Simulation summary

Compound; Space group; Case; Theory; Remark; Computed band gap [eV]; expt.
HfIrIn5; P4/mmm, tetragonal; -; HSE06; -; 0.00; -
tungsten ditelluride; P63/mmc, hexagonal; -; HSE06; -; 0.00; WTe2 (1T' monolayer, Pmn21): band gap 0.06 eV (monolayer, film, doped, ARPES)
Sn2SBr2; R-3m; -; evGW0@r²SCAN; -; 1.42; -
K2IrF6; P-3m1; -; LAK; -; 0.00; -
BaYPt4; F-43m, cubic; -; HSE12; -; 0.00; -
quartz (silica); P3221, trigonal; +4.5% [0001]/[11-20] shear strain; PBEsol+D3(BJ); -; 5.66; unstrained SiO2 (quartz, P3121): band gap 9.0 eV (approximate)
CoAlCl6; C2/m, monoclinic; -; r²SCAN+rVV10; -; 1.85; -
C12H4N4S3; Pna21, orthorhombic; under an applied pressure of 1.5 GPa; HSE06+D3(BJ); -; 1.80; -
SrIn2CdCl6; R3; -; HLE16; -; 3.97; -
guanajuatite (bismuth selenide); -; +0.75% equibiaxial strain in (001); PBEsol; -; 0.88; unstrained Bi2Se3 (phase not stated): band gap 0.3 eV (bulk, approximate)
TiGeO4; Cmmm, orthorhombic; -; GW (G0W0 from PBE); -; 2.84; -
MgSiCl6; R-3, rhombohedral; -; GW (G0W0 from r²SCAN); -; 5.88; -
LaCdPS; R-3m; -; HSE06; -; 1.34; -
Mg2AsBiO6; R3, rhombohedral; at the lattice parameters of Mg2ScBiO6; HSEsol; -; 3.71; -
Sr2SI2; R-3m; -; DD-RSH-CAM; -; 5.01; -
LiFeO2; I41/amd; spins up-up-down-down; HSE06; doubtful: the run may have ended in a false, metastable or unconverged electronic or spin state; 0.00; -